Simulation summary

* orthorhombic ZnGeN₂, (001) plane strained biaxially by -1%: HSE06@PBE computed smallest valence-to-conduction band gap at the same k-point 3.053 eV; vs measured: unstrained ZnGeN2 (Pna21): band gap = 3.3 eV (approximate value)
* rock-salt CaSe: GW (G0W0 from PBE) computed smallest valence-to-conduction band gap at the same k-point 4.419 eV; vs measured: smallest direct gap = 4.9 eV (at an unstated temperature)